* NbRu5Al4 (P4/mmm): WC computed energy band gap 0.00 eV
* chrysene (C18H12): r²SCAN+D3(BJ) V/N 9.2 Å³/atom [measured: volume 9.49 Å³/atom (125 K, diffraction)]